First-principles data

formula & symmetry & functional & remark & result & measured \\
\hline
rhombohedral Sc$_3$SnS$_6$ & R$\bar{3}$, #148 & r2SCAN meta-GGA & - & average QTAIM atomic volume of Sc 10.9 Å³; average QTAIM atomic volume of Sn 17.0 Å³; average QTAIM atomic volume of S 29.0 Å³ & - \\
tetragonal Cs$_3$PoF$_8$ & I$\bar{4}$2m, #121 & HSE06 hybrid DFT & - & theoretical electronic band gap 0.85 eV & - \\
tetragonal Ir$_3$Pt & P4/mmm, #123 & r2SCAN meta-GGA & - & DOS at the Fermi level (SOC included) 1.00 per eV per atom; E$_{coh}$ with spin-orbit coupling 6.04 eV/atom & - \\
monoclinic Rb$_6$AlSb$_3$ & P2$_1$/m, #11 & r²SCAN+rVV10 & - & stiffness matrix element C$_{11}$ 25.5 GPa; stiffness matrix element C$_{12}$ 7.8 GPa; stiffness matrix element C$_{13}$ 10.2 GPa; stiffness matrix element C$_{22}$ 30.7 GPa; stiffness matrix element C$_{23}$ 11.2 GPa; stiffness matrix element C$_{33}$ 28.6 GPa & - \\
orthorhombic Au$_2$InSn & Pmmn, #59 & r2SCAN meta-GGA & - & volume per atom 22.5 A^3/atom & - \\
SnNi5Nd & P6_3/mmc, No. 194 & r2SCAN meta-GGA & 4f levels left out & DOS at the Fermi level (SOC included) 0.68 per eV per atom & - \\
YRuGe & I4/mmm & r2SCAN meta-GGA & - & volume per atom 19.8 A^3/atom & - \\
cubic AcTl$_3$ & Pm$\bar{3}$m, #221 & r2SCAN meta-GGA & - & average QTAIM atomic volume of Ac 27.7 Å³; average QTAIM atomic volume of Tl 32.1 Å³ & - \\
VBaTe3 & Cmc2_1, No. 36 & r²SCAN+rVV10 & - & J$_s$ 0.079 T; spin polarisation P(E$_F$) 67 % & - \\
hexagonal K$_6$MnS$_4$ & P6$_3$mc, #186 & r²SCAN+rVV10 & - & volume per atom 28.8 A^3/atom & volume = 29.33 Å³/atom (diffraction) \\
tetragonal Ti$_3$Fe$_2$Be & P4/mmm, #123 & r2SCAN meta-GGA & - & real part of the dielectric function at 633 nm 12; imaginary relative permittivity (2nk) at 633 nm 36 & - \\
tetragonal SrRuO$_3$ & I4/mcm, #140 & r2SCAN meta-GGA & - & net magnetization 0.40 μ_B/atom & SrRuO3 (orthorhombic distorted perovskite (GdFeO3 type), Pnma): saturation moment per atom = 0.28 μB (high-field magnetization) \\
natrite (Na$_2$CO$_3$) & - & r2SCAN meta-GGA & - & average electron effective mass 0.62 m_e & - \\
monoclinic PuTiBr$_6$ & C2/m, #12 & r²SCAN+U+rVV10 & - & valence band effective density of states N$_v$ at room temperature 1.5e+21 cm⁻³; energy separation to the next valence band of the same spin 0.15 eV; separation of the valence-band edges of the two spin channels 1.43 eV & - \\
monoclinic K$_2$PaTe$_3$ & C2/m, #12 & r²SCAN+rVV10 & - & average electron effective mass 21.00 m_e & - \\
orthorhombic YCu$_2$Zn$_{10}$ & Fmmm, #69 & r2SCAN meta-GGA & - & NN Cu–Cu separation 2.48 angstrom; NN Zn–Zn separation 2.48 angstrom; d$_{NN}$(Cu–Zn) 2.50 angstrom; d$_{NN}$(Y–Zn) 3.08 angstrom & - \\
monoclinic V(CO$_3$)$_2$ & C2/c, #15 & r²SCAN+U & - & hole effective mass along b 1.8 m_e; a-axis hole effective mass 2.4 m_e; hole effective mass perpendicular to the ab plane 28 m_e & - \\
monoclinic Li$_2$Fe(AsO$_4$)(CO$_3$) & P2$_1$/m, #11 & r²SCAN+U & - & V$_{zz}$ at the Li nucleus 0.12 ×10²¹ V/m²; lithium electric field gradient (EFG) asymmetry parameter 0.79; Li quadrupolar coupling constant C$_Q$ (absolute value) 0.116 MHz; highest Li NQR frequency 0.064 MHz; V$_{zz}$ at the Fe nucleus 3.17 ×10²¹ V/m²; iron electric field gradient (EFG) asymmetry parameter 0.54 & - \\
KTlHgS2 & P2/c & r²SCAN+SOC & - & SOC-induced valence-band spin splitting 0.00 meV; linear spin-splitting coefficient for holes 0.00 eV Å; spin splitting of the conduction band 0.00 meV; conduction band spin splitting parameter α$_c$ 0.00 eV Å & - \\
orthorhombic Mg$_5$Cu$_6$Zn & Immm, #71 & r2SCAN meta-GGA & - & average QTAIM atomic volume of Mg 5.8 Å³; average QTAIM atomic volume of Cu 22.2 Å³; average QTAIM atomic volume of Zn 14.1 Å³ & - \\
C4H4N4O2 & Pccn & r²SCAN+rVV10 & - & energy above hull (E$_{hull}$) 386 meV per atom; crystal binding energy relative to isolated atoms 4.76 eV/atom; density 1.66 g cm⁻³ & - \\
tetragonal Cu$_2$ZnAlSe$_4$ & I$\bar{4}$2m, #121 & r2SCAN meta-GGA & - & V$_{zz}$ at the Cu nucleus 0.77 ×10²¹ V/m²; copper electric field gradient (EFG) asymmetry parameter 0.00; Cu quadrupolar coupling constant C$_Q$ (absolute value) 4.12 MHz; highest Cu NQR frequency 2.06 MHz; V$_{zz}$ at the Zn nucleus 0.49 ×10²¹ V/m²; zinc electric field gradient (EFG) asymmetry parameter 0.00 & - \\
cubic FeTe$_2$ & Pa$\bar{3}$, #205 & r2SCAN meta-GGA & - & fractional change in magnetic moment per fractional change in volume 0.77; bulk modulus of elasticity 34.9 GPa & - \\
trigonal Ba$_3$CaRe$_2$O$_9$ & P$\bar{3}$m1, #164 & r2SCAN meta-GGA & - & volume per atom 14.1 A^3/atom & - \\
monoclinic K$_2$PtRh$_2$Se$_6$ & C2/m, #12 & r²SCAN+rVV10 & - & V$_{zz}$ at the K nucleus -1.80 ×10²¹ V/m²; potassium electric field gradient (EFG) asymmetry parameter 0.01; K quadrupolar coupling constant C$_Q$ (absolute value) 2.62 MHz; highest K NQR frequency 1.31 MHz; V$_{zz}$ at the Rh nucleus 3.00 ×10²¹ V/m²; rhodium electric field gradient (EFG) asymmetry parameter 0.01 & - \\
Au4InBi & F-43m & r2SCAN meta-GGA & - & real part of the dielectric function at 633 nm 4.2; imaginary relative permittivity (2nk) at 633 nm 14 & - \\
triclinic MnInO$_3$ & P$\bar{1}$, #2 & r²SCAN+U & - & stiffness matrix element C$_{24}$ 20.2 GPa; stiffness matrix element C$_{25}$ -8.7 GPa; stiffness matrix element C$_{26}$ 8.6 GPa; stiffness matrix element C$_{34}$ 21.7 GPa; stiffness matrix element C$_{35}$ -15.0 GPa; stiffness matrix element C$_{36}$ 0.2 GPa & - \\
triclinic C$_{13}$H$_8$CuN$_4$O$_6$ & P$\bar{1}$, #2 & r²SCAN+rVV10 & - & net magnetization 0.03 μ_B/atom & - \\
monoclinic AlAmTaO$_5$ & C2/c, #15 & r²SCAN shifted to the HSE06 gap & - & theoretical E$_{onset}$ − E$_g$ 0.15 eV; direct absorption onset at α = 10 μm⁻¹ 1.63 eV; α$_{direct}$ at λ = 589 nm 31 per μm; ideal solar cell efficiency for a 0.5 μm thick absorber with direct absorption only 29.3 % & - \\
monoclinic C$_{12}$H$_8$Cl$_2$N$_2$Pb & C2/c, #15 & r²SCAN+rVV10 & - & energy above hull (E$_{hull}$) 183 meV per atom; crystal binding energy relative to isolated atoms 5.22 eV/atom; density 2.45 g cm⁻³; SOC-corrected formation energy -0.144 eV/atom & - \\
cubic ScZrRhCu & F$\bar{4}$3m, #216 & r2SCAN meta-GGA & - & 3d-projected local density of states at the Fermi level per eV per scandium atom 0.56; 4d-projected local density of states at the Fermi level per eV per zirconium atom 1.20; 4d-projected local density of states at the Fermi level per eV per rhodium atom 0.35; 3d-projected local density of states at the Fermi level per eV per copper atom 0.15 & - \\
tetragonal Zn$_2$VO$_4$ & P4$_1$22, #91 & r²SCAN+U & - & in-plane electron effective mass m*$_{ab}$ 26 m_e; m$_e$* along c 38 m_e & - \\